## gamma-TiAl (P4/mmm), -3% uniaxial strain along [001]
optB88-vdW results
atomic volume: 16.2 Å³/atom

## WNi₃ (Pm3̄n)
PET-OMat-S (machine-learned potential) results
atomic volume: 12.1 Å³/atom

## Ba₁₀CaLa (I4/mmm), -1% biaxial strain in the (100) plane
MACE-MPA-0 (machine-learned potential) results
atomic volume: 56.8 Å³/atom

## Al₃AsSb₂ (P3m1), -0.8% biaxial strain in the (0001) plane
PBEsol results
atomic volume: 26.8 Å³/atom

## RbRaF₆ (Pm3̄), +2% uniaxial strain along [001]
r2SCAN+SOC results
atomic volume: 17.4 Å³/atom

## double perovskite Ba₂ScSbO₆
HSE06 results
atomic volume: 13.8 Å³/atom

## KSe₈ (I4̄m2)
PBEsol results
atomic volume: 33.6 Å³/atom

## MgScCu2 (Fm-3m)
PBEsol results
atomic volume: 15.7 Å³/atom

## Al₂Se₂Te (I4₁md), at 4 GPa
HSE06 results
atomic volume: 25.5 Å³/atom

## V₂Fe (Cmcm)
HSE12s results
atomic volume: 11.9 Å³/atom

## Nb₃Ge₅As (C2)
r²SCAN results
atomic volume: 16.2 Å³/atom

## Zr₂WGe₂Si₄ (C222)
LDA results
atomic volume: 15.4 Å³/atom

## Ga₇PBi₆ (I4̄m2)
r2SCAN+SOC results
atomic volume: 30.4 Å³/atom

## PbCaF₄ (P4/mmm)
r²SCAN results
atomic volume: 15.4 Å³/atom

## V₄I₅Br₃ (Cm)
r2SCAN+D3(BJ) results
remark: not the ground state
atomic volume: 30.1 Å³/atom

## RbCsMgBr₃Cl (Imm2)
r²SCAN results
atomic volume: 34.0 Å³/atom

## Mg₂Zn₂SeTe₃ (Cm)
r²SCAN results
atomic volume: 29.4 Å³/atom

## CsAgHgSe₂ (I4̄m2)
PBEsol+D3(BJ) results
atomic volume: 26.1 Å³/atom

## Ag2Al2STeSe2 (C2), +0.5% biaxial strain in the (001) plane
PET-OMAD-S (machine-learned potential) results
atomic volume: 24.6 Å³/atom

## YHfP₂ (R3̄m)
PBEsol results
atomic volume: 19.4 Å³/atom

## RbIF (I4/mmm)
r²SCAN results
atomic volume: 30.5 Å³/atom

## In2GaAlN4 (P3m1)
PBEsol results
atomic volume: 13.1 Å³/atom

## TiW (P2₁/m)
LDA results
atomic volume: 15.3 Å³/atom

## WMoO₆ (R3m)
PBEsol results
atomic volume: 14.0 Å³/atom

## β-Sn (I41/amd), -0.5% uniaxial strain along [001]
GFN1-xTB (tight binding) results
atomic volume: 22.1 Å³/atom
measured: unstrained Sn (I41/amd): volume 27.05 Å³/atom (diffraction)

## LaW2Ge2C (P4/mmm)
rev-vdW-DF2 results
atomic volume: 17.2 Å³/atom

## ScIn₂N₃ (P3̄m1), -1% biaxial strain in the (0001) plane
PBEsol results
atomic volume: 11.9 Å³/atom

## SrSnS3 (R-3c)
SevenNet-0 (machine-learned potential) results
atomic volume: 24.8 Å³/atom

## RuB2-type OsB₂, at 6 GPa
PET-OMat-S (machine-learned potential) results
atomic volume: 9.1 Å³/atom
measured: OsB2 (Pmmn) at ambient pressure: volume 9.18 Å³/atom (diffraction)

## Ti2ReB2 (P4/mbm)
rev-vdW-DF2 results
atomic volume: 11.1 Å³/atom
measured: volume 11.09 Å³/atom (diffraction)

## Mo₃Ag (Pm3̄n)
MACE-MPA-0 (machine-learned potential) results
atomic volume: 16.0 Å³/atom

## SO₂ (P2₁), at 3 GPa
HSE06+D3 results
atomic volume: 15.4 Å³/atom
measured: SO2 (Aea2) at ambient pressure: volume 18.45 Å³/atom (143 K, diffraction)